DFT results

N$_{6}$NbTa$_{5}$ (Cm), +1% biaxial strain in the (010) plane, other dimensions held by revTPSS -> electronic DOS in a window of about ±0.4 eV centered on the Fermi energy 0.117 states/eV per atom
BMgNaO$_{3}$ (C2/c), -1% uniaxial strain along [100] by PBE -> electron band mass 0.46 m_0
H$_{8}$InN$_{4}$Rb (P4/n), -1.5% biaxial strain in the (001) plane by PBE0@PBE -> calculated lowest direct bandgap 4.801 eV
cubic Laves phase MgZn$_{2}$ by PET-OMAD-S (machine-learned potential) -> V/N 15.9 Å³/atom; vs experiment: MgZn2 (P63/mmc): volume = 16.23 Å³/atom (diffraction)
Cu$_{2}$GaInO$_{4}$ (P$\bar{3}$m1), +2.4% uniaxial strain along [1-100], other dimensions held by PBEsol (remark: doubtful) -> directionally averaged hole effective mass (harmonic mean) 2.901 m_0
t-zirconium dioxide by PBEsol -> average electronic part of the relative permittivity 5.594, n$_{∞}$ (orientational average) 2.365, extraordinary minus ordinary refractive index -0.128; vs experiment: electronic permittivity = 4.9 (tetragonal, orientation average); ZrO2 (phase not stated): size of the birefringence = 0.07; ZrO2 (tetragonal, P42/nmc): refractive index = 2.05 (film, visible region, approximate)
Ca2Sb (I4/mmm) by PET-OMAD-S (machine-learned potential) -> V/N 30.4 Å³/atom; vs experiment: Ca2Sb (I4mm): volume = 30.04 Å³/atom (diffraction)
simple cubic tin, started as R-3m by WC (remark: doubtful: it includes the strain energy of another functional's geometry) -> energy relative to the Pm$\bar{3}$m phase -13.58 meV/atom
S$_{3}$Se$_{5}$Ta$_{3}$W (Pm) by vdW-DF -> formation energy from the elements -0.92 eV per atom
SSeW, sheet, +1.5% uniaxial strain along a shortest lattice vector, other dimensions held by Stillinger-Weber (force field) -> elastic strain energy 2.616 meV/atom, σ$_{2D}$ (uniaxial, tensile positive) 1.846 N/m
InO$_{4}$ScZn (R3m), +2% uniaxial strain along [11-20] by SevenNet-l3i5 (machine-learned potential) -> V/N 13.2 Å³/atom
AlBN$_{2}$ (P$\bar{4}$m2), +1% biaxial strain in the (110) plane by RPBE+D3 -> directionally averaged hole effective mass (harmonic mean) 0.712 m_0
Ba$_{2}$O$_{6}$SnTi (P4/mmm) by PBE -> lowest optical-branch frequency at the BZ center (negative for an imaginary mode) -306.8 cm⁻¹
CoCuPtRu (P4mm) by PBEsol -> V/N 12.5 Å³/atom
gallium arsenide by SevenNet-0 (machine-learned potential) -> V/N 23.8 Å³/atom; vs experiment: volume = 22.59 Å³/atom (diffraction)
AlMnRuTa (F$\bar{4}$3m), -1.5% biaxial strain in the (001) plane by vdW-DF-cx -> electronic DOS in a window of about ±0.2 eV centered on the Fermi energy 0.848 states/eV per atom, mean Fermi velocity ⟨v$_{F}$⟩ 2.300 10⁵ m/s, spin polarisation of the electronic states near the Fermi level -72.04 %, maximum local spin moment 0.846 Bohr magnetons, elastic strain energy 7.382 meV/atom, mean in-plane stress (negative in compression) -5.722 GPa